DFT results

When NO2 (Im-3) is measured, the highest zone-centre phonon is 1724 cm⁻¹ (Raman). With r2SCAN+D4, we obtain for alpha-nitrogen dioxide a position of the strongest Raman peak above 50 cm⁻¹ of 85 1/cm, a differential Raman cross-section per unit volume of the most intense peak above 50 cm⁻¹ of 716.6 10⁻⁹ per cm and steradian, a total Raman scattering efficiency above 50 cm⁻¹ (excluding LO modes) of 1769.4 10⁻⁹ per cm and steradian, an integrated intensity of the dominant Raman line normalised to the sum over all lines above 50 cm⁻¹ (LO lines excluded) of 41 % and a maximum zone-center phonon frequency without the nonanalytic correction of 1798 1/cm.